In the lab, unstrained SiO2 (amorphous) shows an electronic permittivity of 2.15 (high-frequency dielectric constant). In the lab, unstrained SiO2 (amorphous, fused quartz) shows a refractive index of 1.46 (visible). We ran DFT (PBEsol) on silicon dioxide (SiO2) [Ibam] (-2.4% uniaxial strain along [100]) and found that its frequency of the lowest Γ-point optical mode (negative values denote imaginary frequencies) is -40.20 1/cm, its mean clamped-ion dielectric constant is 2.467 and its static refractive index n(0) averaged over directions is 1.571.

We ran DFT-LDA on Ca2MgCrO6 [I4/m] (remark: doubtful) and found that its reciprocal of the direction-averaged inverse hole effective mass is 2.263 mₑ.

We ran r2SCAN meta-GGA on MgPtAs [F-43m] and found that its volume per atom is 18.5 Å³/atom.

We ran MS-PBEl on LuHBr2 [P6_3/mmc] and found that its computed E_g (direct) is 4.084 eV.

We ran r2SCANh on NaSrP [F-43m] and found that its computed E_g (direct) is 2.662 eV.

We ran rVV10 on PbCdS2 [P3m1] (on the lattice of PbCdSe2) (remark: without LO-TO splitting) and found that its highest phonon wavenumber at q = 0 (without LO–TO splitting) is 268 1/cm.

We ran DFT (PBEsol) on Al4NP3 [Cm] and found that its E_form is -0.63 eV per atom.

We ran PET-OMat-S+D3(BJ) (machine-learned potential) on 1T-hafnium diselenide (at 1.5 GPa) and found that its frequency of the lowest Γ-point optical mode (negative values denote imaginary frequencies) is 93.08 1/cm.

When ordered Ga0.6Al0.4P0.4Sb0.6 [R3m] is calculated with PET-MAD-S 1.6 (machine-learned potential), the Hill shear modulus is 33.91 GPa, the modulus of elasticity (Hill average) is 85.40 GPa, the C11 is 106.7 GPa, the C12 is 35.51 GPa, the C13 is 31.10 GPa and the C33 is 124.0 GPa.

We ran DFT-LDA on LaRh2Si2N [I4/mmm] and found that its volume per atom is 15.3 Å³/atom.

As measured, AuCaSb (P63/mmc) has a volume of 23.85 Å³/atom (diffraction). We ran r2SCAN-L on AuCaSb [F-43m] and found that its volume per atom is 26.1 Å³/atom.

We ran DFT (PBEsol) on CsLi2As [Pmmn] and found that its bulk elastic modulus is 20 GPa.

When Cu2Pt [Fd-3m] is calculated with DFT (PBEsol), the resistivity ρ at 300 K is 5.1 μΩ-cm.

We ran TM on iron diantimonide (FeSb2) [I4/mcm] (on the lattice of FeBi2) and found that its total magnetic moment per atom is 0.84 μB/atom.

We ran MACE-MPA-0 (machine-learned potential) on Mo2IrCu [Fmmm] and found that its volume per atom is 14.4 Å³/atom.

We ran DFT (PBEsol) on ordered Sc0.5Al0.5N [R-3m] (at 7.5 GPa) and found that its frequency of the lowest Γ-point optical mode (negative values denote imaginary frequencies) is 234.3 1/cm, its lattice thermal conductivity (κ_xx + κ_yy + κ_zz)/3 at room temperature is 36.77 W/m·K, its lattice thermal conductivity κ_⊥ (normal to c) at room temperature is 37.13 W/m·K, its lattice contribution to the c-axis thermal conductivity at room temperature is 36.06 W/m·K and its mean κ_lat of the monoisotopic crystal at room temperature is 36.78 W/m·K.

When GaBiS3 [P21/m] is calculated with r2SCAN+rVV10+SOC, the average electron effective mass is 0.77 mₑ.

When BaAgZn6 [P4/mmm] is calculated with DFT (PBEsol), the volume per atom is 19.8 Å³/atom.

When MgSnSe2 [R-3m] is calculated with DFT (PBEsol), the volume per atom is 23.6 Å³/atom.

When Ni2SnSb [P-6m2] is calculated with DFT (PBEsol), the (ρλ)_ab is 7.970 10⁻¹⁶ Ω m² and the ρ_0λ along c is 16.18 10⁻¹⁶ Ω m².

When MgZn2O3 [I-4m2] (at 15 GPa) is calculated with rSCAN, the volume per atom is 10.8 Å³/atom.

When W2Ru3Ir3 [P-6m2] is calculated with PET-OMat-S (machine-learned potential) (remark: without LO-TO splitting), the highest phonon wavenumber at q = 0 (without LO–TO splitting) is 241 1/cm.

Measurements on ZrS2 (P-3m1) find a band gap of 1.7 eV. When zirconium(IV) sulfide (ZrS2) [R-3m] is calculated with r2SCAN0, the computed VBM–CBM gap is 2.48 eV.

When ordered ScIn0.5Ga0.5O3 [P-3m1] is calculated with v2-sregTM, the average electron effective mass is 0.30 mₑ.